DFT results

Compound & Symmetry & Case & Method & Remark & Result & observed \\
\hline
Mo$_{3}$P & I$\bar{4}$2m, #121 & under biaxial strain of -3.6% in the (001) plane, other dimensions fixed & r2SCAN meta-GGA & - & mean distance to the nearest neighbour 2.399 Å; shortest distance from P to its first shell of neighbours 2.376 Å; longest distance from P to its first shell of neighbours 2.483 Å & - \\
VSiC$_{2}$ & P3m1, #156 & - & DFT (PBE) & - & elastic constant C44 77.60 GPa; Poisson's ratio (Hill average) 0.286; longitudinal speed of sound in a polycrystal 9.381 km/s; transverse speed of sound in a polycrystal 5.137 km/s; elastic Debye temperature 766.8 K & - \\
WMo3S4Se4 & P3m1 & +2.4% biaxial strain in the (0001) plane & HSE06@PBE & - & calculated band gap 0.77 eV & - \\
ZrN & P63/mmc & - & PW91 & - & density of states within about 0.2 eV of the Fermi level 0.275 states/eV per atom & - \\
zinc-blende HgSe & F$\bar{4}$3m, #216 & biaxial ε$_{∥}$ = +3%, (001) plane & DFT (PBE) & - & volume 31.5 Å³ per atom & unstrained HgSe (F-43m): volume = 28.15 Å³/atom (diffraction) \\
Sc$_{2}$GaN$_{3}$ & P$\bar{3}$m1, #164 & external pressure of 3 GPa & DFT (PBE) & - & calculated smallest direct gap 2.002 eV & - \\
Hf$_{2}$S$_{3}$Se & - & ultrathin sheet & DFT (PBE) & - & ionization potential 6.05 eV & - \\
cubic BAs & F-43m & - & DFT-LDA & - & calculated band gap 1.10 eV & band gap = 1.82 eV (zincblende) \\
RbMnTe2 & I-4m2 & +1.5% biaxial strain in the (001) plane & DFT (PBEsol) & - & strain normal to the (001) plane -2.769 % & - \\
GaLuO$_{3}$ & R3, #146 & - & r2SCANh & - & calculated smallest direct gap 4.772 eV & - \\
LaOs$_{3}$Pb$_{2}$ & P6/mmm, #191 & - & DFT (PBE) & doubtful & net magnetic moment 0.05 μB per atom & - \\
CaPbHf$_{2}$O$_{6}$ & P4/mmm, #123 & - & SCAN & doubtful: it includes the strain energy of another functional's geometry & formation energy -3.21 eV per atom & - \\
Ti$_{2}$Sn$_{2}$S$_{7}$Se & P3m1, #156 & under uniaxial strain of -1.2% in the [1$\bar{1}$00] direction & DFT-LDA & - & volume 20.1 Å³ per atom & - \\
B2 RhAl & Pm-3m & - & DFT (PBE) & - & volume 13.5 Å³ per atom & - \\
Cd$_{2}$TeSe & P$\bar{4}$m2, #115 & - & CHGNet 0.3.0 (machine-learned potential) & without LO-TO splitting & highest zone-center phonon frequency 127 cm⁻¹ & - \\
In3P2As & Imm2 & - & HSE06@PBE & - & calculated band gap 0.94 eV & - \\